DFT results

monoclinic Mg$_4$Zn$_2$CdO$_7$ (space group C2/m, monoclinic) was studied in PBEsol (remark: doubtful: it includes the strain energy of another functional's geometry), where its enthalpy of formation equals -2.12 eV per atom.
Within LDA, rhombohedral Cu$_4$Al (10$\bar{1}$1) (space group R$\bar{3}$m, rhombohedral) (9.0 Å film) (remark: doubtful: it includes the strain energy of another functional's geometry) is found to have a γ$_{surf}$ of 1.53 J m⁻².
Within optB88-vdW, orthorhombic Ti$_3$CN$_2$ (010) (space group Immm, orthorhombic) (8.5 Å film) is found to have an E$_{vac}$ − E$_F$ of 3.48 eV.
Neutral V$_{\mathrm{Ge}}$ (site 5 of 5) in triclinic Ge$_5$Si$_7$ (space group P1, triclinic) (24-atom cell) was studied in PBEsol, where its average outward relaxation of the first-neighbor shell around the defect equals -0.189 Å and its maximum atomic displacement in the host lattice equals 0.602 Å.
Within LDA, monoclinic ScMnAu$_4$ (010) (space group C2/m, monoclinic) (3.6 Å film) is found to have a magnetic moment of 0.75 Bohr magnetons per atom.
A two-dimensional (2D) nanosheet of monoclinic BiInSe$_3$ (space group P2$_1$/m, monoclinic) (1 layer) was studied in PBE+D3, where its IP equals 5.77 eV.
WC-type MoP (11$\bar{2}$0) (14.6 Å film) was studied in PBE, where its N(E) within ~0.2 eV of E$_F$ equals 0.725 states/eV per atom.
Neutral H$_{\mathrm{i}}$ in orthorhombic ordered Sn$_{0.5}$Si$_{0.5}$O$_2$ (space group C222$_1$, orthorhombic) (24-atom cell, from the pure elements) was studied in PBE+D3 (remark: doubtful: it includes the strain energy of another functional's geometry), where its defect formation enthalpy ΔH$_f$ equals 0.45 eV.
Within PBEsol, zinc-blende GaBi (110) (6.7 Å film) is found to have a N(E) within ~0.2 eV of E$_F$ of 0.177 states/eV per atom.
A two-dimensional (2D) nanosheet of hexagonal BN (space group P$\bar{6}$m2, hexagonal) (5 layers) was studied in LDA (VWN), where its calculated band gap E$_g$ equals 4.19 eV. Experiment gives BN (P-6m2) an optical gap of 6.1 eV (film, 1 layer, 10 K, deep-UV reflectance and photoluminescence).
Within PBE, Zn$_{\mathrm{Au}}$ (next to 4 Au, 4 Mo and 4 Pt) in tetragonal Mo$_2$Pt$_3$Au$_3$ (space group P4mm, tetragonal) (8.33% Zn) is found to have a length of lattice vector a of 3.978 Å, a unit-cell parameter c of 8.287 Å, an average nearest-neighbor distance at the 12-coordinate dopant site of 2.831 Å and a lattice volume change on a per-atom basis of -0.507 %.
Within r2SCAN, O substituting for N in delta-WN (space group P-6m2) (1 in 18) is found to have a ΔE$_{sub}$ of -0.60 eV.
Pt6GeGaSi (space group P-6) was studied in PBEsol, where its N(E) within ~0.4 eV of E$_F$ equals 0.371 states/eV per atom.
Within LDA, neutral Al$_{\mathrm{In}}$ in rhombohedral ScGaAlInO$_6$ (space group R3, rhombohedral) (40-atom cell) is found to have a calculated maximum gap around the Fermi energy of 3.508 eV and a calculated ε(lowest unoccupied) − ε(highest occupied) of 3.508 eV.
The (010) surface of AgTlTe (space group Pnma) (9.7 Å film) was studied in LDA (remark: doubtful: it includes the strain energy of another functional's geometry), where its γ$_{surf}$ equals 0.38 J m⁻².
Within PBE, neutral Fe$_{\mathrm{Co}}$ in cubic Fe$_7$Co (space group Im$\bar{3}$m, cubic) (32-atom cell) is found to have a N(E) within ~0.4 eV of E$_F$ of 0.793 states/eV per atom, a spin polarization near the Fermi level of 11.61 % and a maximum local spin moment of 2.508 μB.
Within LDA, In$_{\mathrm{Hg}}$ (next to 1 Se and 5 Te) in monoclinic SnHgSeTe (space group Pm, monoclinic) (under -1.6% of biaxial strain in the (100) plane ({100} on the underlying tetragonal axes), 1 in 8) (remark: doubtful: it includes the strain energy of another functional's geometry) is found to have a ΔE$_{sub}$ of -0.66 eV.
Within r2SCAN, triclinic InGa$_3$P$_3$Sb (space group P1, triclinic) is found to have an orientationally averaged effective hole mass (harmonic average) of 0.163 m₀.
Within HSE06, trigonal Te (0001) (space group P3$_1$21, trigonal) (6.0 Å film) is found to have a calculated band gap E$_g$ of 0.87 eV. Experimentally, bulk Te (P3221) has a band gap of 0.33 eV.
A sheet of GeBiSbTe4 (space group R3m) (2 layers) was studied in rSCAN (remark: doubtful), where its IP equals 4.75 eV.
Within PBEsol, trigonal PdCrSb$_2$ (space group P$\bar{3}$m1, trigonal) is found to have an enthalpy of formation of -0.12 eV per atom.
Within r2SCAN, a neutral Ga vacancy (site 3 of 3) in Ga5AlSb6 (space group P2) (24-atom cell) is found to have an average outward relaxation of the first-neighbor shell around the defect of -0.208 Å and a maximum atomic displacement in the host lattice of 0.226 Å.
A neutral Ge vacancy (next to 3 Ge and 1 Si) in Ge5SiC2 (space group P3m1) (32-atom cell, from the pure elements) was studied in PBE (remark: doubtful: it includes the strain energy of another functional's geometry), where its defect formation enthalpy ΔH$_f$ equals -0.95 eV.
A (11-20) film of CoPdNi (about 8 Å thick) was studied in PW91, where its E$_{vac}$ − E$_F$ equals 4.25 eV.